Computed values

| formula | space group | system | method | remark | calculated electronic band gap [eV] | experiment |
|---|---|---|---|---|---|---|
| SrZrSb | I4/mmm | - | r2SCAN+rVV10 | - | 0.00 | - |
| intermetallic ThScAl | I4/mmm, no. 139 | - | DFT (r2SCAN) | - | 0.00 | - |
| Er8AgAl7O24 (erbium silver aluminum oxide) | P-1, no. 2 | NM calculation | r2SCAN0 | 4f levels left out | 2.77 | - |
| Ca4As2Se | I-42d, no. 122 | - | hybrid DFT (HSE06) | - | 2.40 | - |
| Mg3Ga2Te4O18 | P321 | - | r2SCANh | - | 3.04 | - |
| Hf7O11N2 | P1 | - | r2SCAN+rVV10 | - | 4.03 | - |
| GaNbSi22O48 | P1, no. 1 | - | r2SCAN+rVV10 | - | 4.52 | - |
| (XeF2)(TeF6) | R-3, no. 148 | - | DD-r2SCANH with spin-orbit coupling | - | 8.00 | - |
| Ca8In2O11 (calcium indium oxide) | Cmcm, no. 63 | - | hybrid DFT (HSE06) | - | 4.20 | - |
| Ba2ScS3 (barium scandium sulfide) | C2/m, no. 12 | - | r2SCAN+rVV10 | - | 0.00 | - |
| santarosaite (CuB2O4) | - | - | r2SCAN+U | - | 2.06 | band gap = 4.0 eV (tetragonal, single crystal, optical absorption) |
| CeIn4Al3(BO3)8 | R-3 | - | hybrid DFT (HSE06) | - | 2.92 | - |